Debye temperature, by material and method

rock-salt AgBr: calculated: LDA 156.6 K; r2SCAN 145.5 K; HSE06 140 K; PBE0 142 K; PBE 135.2 K | expt.: 140 K (calorimetric); 144 K; 150 K; 145 K (single crystal)
Heusler YPd2Sn: calculated: r2SCAN 192 K; PET-OMAD-S (machine-learned potential) 216.1 K | expt.: 210 K (cubic L21 Heusler, ceramic, calorimetric, relaxation calorimetry)
SrSnP (P4/nmm): calculated: PBEsol 253.2 K; r²SCAN+rVV10 258 K | expt.: 246 K (tetragonal CaGaN type, single crystal, calorimetric, relaxation calorimetry)
monoclinic GaTe (C2/m): calculated: r2SCAN 128 K; PBE0 130 K; LDA 179 K; r²SCAN+rVV10 166 K; PBE+D3 175 K | expt.: 158 K (monoclinic)